DFT results

1. rock-salt tin(II) telluride in Fm-3m, cubic: BLYP average volume per atom 35.9 A^3/atom [observed: volume = 31.45 Å³/atom (diffraction)]
2. TaHfMo<sub>4</sub> in P-3m1, trigonal, fixed TaNbMo<sub>4</sub> cell: DFT (r2SCAN) average DOS within approximately ±0.2 eV of the Fermi level 0.708 states/eV per atom, Drude plasma energy ħω_p averaged over directions 6.832 eV, Drude ħω_p (ab-plane component) 6.756 eV, Drude ħω_p (c-axis component) 6.980 eV, (ρλ)_avg over directions 7.411 10⁻¹⁶ Ω m², bulk resistivity × MFP, basal plane 7.583 10⁻¹⁶ Ω m²
3. LiSrP in P4/nmm, tetragonal: PET-OMat-S (machine-learned potential) elastic stiffness constant C<sub>44</sub> 33.61 GPa, polycrystalline Poisson's ratio ν (Hill average) 0.206, polycrystalline longitudinal elastic wave velocity v<sub>l</sub> 5.228 km s⁻¹, polycrystalline transverse sound velocity 3.182 km s⁻¹, Debye temperature (elastic) 374.4 K
4. Ir<sub>2</sub>AgAuSn<sub>8</sub> in I4/mmm, tetragonal: DFT (PBEsol) average DOS within approximately ±0.4 eV of the Fermi level 0.431 states/eV per atom, Γ-point frequency of the computational cell's topmost phonon branch 169.7 1/cm, enthalpy of mixing ΔH<sub>mix</sub> from the P4/mmm end members IrAuSn<sub>4</sub> and IrAgSn<sub>4</sub> 0.507 meV per atom
5. β-mercury sulfide in F-43m, cubic, [001] axis strained by +1%, remaining dimensions unchanged: BLYP strain-induced change in total energy 0.321 meV per atom, stress along the uniaxial loading direction (positive for tension) 0.503 GPa
6. YAgS<sub>2</sub> in P3m1, trigonal: DFT (LDA) (remark: doubtful: it includes the strain energy of another functional's geometry) formation energy from the elements -1.41 eV/atom
7. Ga<sub>4</sub>Al<sub>3</sub>P<sub>3</sub>Sb<sub>4</sub> in R3m, rhombohedral: hybrid DFT (HSE06) calculated direct gap E<sub>g</sub>,dir 0.188 eV
8. barium thioaluminate (BaAl<sub>2</sub>S<sub>4</sub>) in Ama2, orthorhombic: MACE-MPA-0 (machine-learned potential) lowest Γ-point phonon frequency excluding acoustic modes (imaginary reported as negative) -52.45 1/cm
9. MgZnS<sub>2</sub> in Pna2<sub>1</sub>, orthorhombic, +1% (001) biaxial strain: DFT (r2SCAN) strain-induced change in total energy 1.621 meV per atom, mean in-plane stress (negative in compression) 1.213 GPa
10. Mg2SiTe4 in I-42m: DFT (PBEsol) static dielectric constant 9.2
11. YPt<sub>2</sub>Cu in P4/mmm, tetragonal: PET-OMat-S (machine-learned potential) elastic stiffness constant C<sub>44</sub> 57.27 GPa, polycrystalline Poisson's ratio ν (Hill average) 0.333, polycrystalline longitudinal elastic wave velocity v<sub>l</sub> 4.060 km s⁻¹, polycrystalline transverse sound velocity 2.032 km s⁻¹, Debye temperature (elastic) 264.1 K
12. HfPtSSe<sub>3</sub> in P3m1, trigonal, +4.5% (0001) biaxial strain: r2SCAN+D3(BJ) (remark: without LO-TO splitting) highest phonon wavenumber at q = 0 (without LO–TO splitting) 278 1/cm
13. Cd4SSeTe2 in Amm2: optB88-vdW calculated band gap E<sub>g</sub> 0.37 eV
14. titanium nitride bromide (TiNBr) in R-3m, rhombohedral, [11-20] axis strained by -3%, remaining dimensions unchanged: DD-RSH-CAM calculated band gap E<sub>g</sub> 1.66 eV
15. BeCdSe<sub>2</sub> in P-4m2, tetragonal: r2SCAN+D4 static dielectric constant 9.4
16. Mg<sub>2</sub>SiGeAs<sub>4</sub> in I-4, tetragonal: AM05 (remark: without LO-TO splitting) highest phonon wavenumber at q = 0 (without LO–TO splitting) 385 1/cm